First-principles data

PBEsol gives orthorhombic PtPdSi2 in Pmn2_1, orthorhombic (+0.8% (100) biaxial strain) a unit-cell edge length a of 3.503 Å, a cell length b of 5.605 Å, a length of lattice vector c of 6.055 Å, a mass density of 9.991 g/cc, an average nearest-neighbour interatomic distance of 2.435 Å and a minimum distance from Si to its nearest neighbors of 2.427 Å.
PET-OMat-S (machine-learned potential) gives orthorhombic Hf3CN2 in Immm, orthorhombic a bulk modulus of 248 GPa.
PBE predicts that HfZrO4 in Pc (+3% biaxial strain in the (001) plane, other dimensions held) has an average nearest-neighbour interatomic distance of 2.112 Å, a minimum distance from Zr to its nearest neighbors of 2.091 Å and a longest Zr–neighbour distance in the first coordination sphere of 2.417 Å.
PBE gives cubic lithium zinc phosphide in F-43m, cubic a Hill shear modulus of 50.75 GPa, a Hill-averaged Young's modulus of 120.6 GPa, an elastic constant C11 of 126.0 GPa, an elastic constant C12 of 33.74 GPa and an elastic constant C44 of 54.09 GPa.
LDA predicts that CSi9 in I-4 (+4.5% shear strain between [100] and [001]) has a computed smallest valence-to-conduction band gap at the same k-point of 0.918 eV.
PET-MAD-S 1.6+D3(BJ) (machine-learned potential) gives rhombohedral Li2TiWF12 in R-3m, rhombohedral (-1.5% (0001) biaxial strain) an atomic volume of 15.0 Å^3/atom.
BLYP predicts that wurtzite cadmium(II) telluride has an atomic volume of 38.8 Å^3/atom. In the lab, CdTe (F-43m) shows a volume of 34.01 Å³/atom (diffraction).
rigid-ion Morse (force field) predicts that orthorhombic Sn3GeO8 in Immm, orthorhombic (biaxially strained by +1.5% in the (100) plane, cell otherwise fixed) has a strain-induced change in total energy of 7.745 meV/atom and an average in-plane stress (σ_xx + σ_yy)/2 (tensile > 0) of 7.034 GPa.
MACE-MPA-0 (machine-learned potential) gives orthorhombic HfV3O8 in Immm, orthorhombic a Hill shear modulus of 90.29 GPa and a Hill-averaged Young's modulus of 237.9 GPa.
PBEsol gives orthorhombic BaPbTi2O6 in Pmm2, orthorhombic (keeping the BaPbZr2O6 lattice) a computed smallest valence-to-conduction band gap at the same k-point of 2.530 eV.
PBE+D3(BJ) predicts that orthorhombic GaB3N2P2 in Pmm2, orthorhombic (remark: without LO-TO splitting) has a highest-frequency Γ mode without LO–TO splitting of 1436 cm^-1.
PET-MAD-S 1.6+D3(BJ) (machine-learned potential) gives rhombohedral molybdenum(IV) sulfide (under 4 GPa pressure) a lowest zone-centre optic mode frequency (negative when imaginary) of 274.3 cm^-1.
PBE predicts that InAgO in Cmme (remark: doubtful: the average over energy may be far from the value at the Fermi level itself, and can even change the other way) has a near-Fermi-level density of states (DOS, window half-width ≈ 0.4 eV) of 0.127 states/eV per atom.
LDA gives monoclinic Ge4STe3 in Pm, monoclinic (+1.5% (010) biaxial strain) a strain-induced change in total energy of 2.861 meV/atom and an average in-plane stress (σ_xx + σ_yy)/2 (tensile > 0) of 1.373 GPa.
PBEsol predicts that hexagonal Zr4AlN3 in P6_3/mmc, hexagonal (under 10 GPa pressure) has an atomic volume of 13.3 Å^3/atom.
PBEsol gives hexagonal Rh6PbGe in P-6m2, hexagonal (-1.2% (0001) biaxial strain) a computed band-gap energy of 0.00 eV.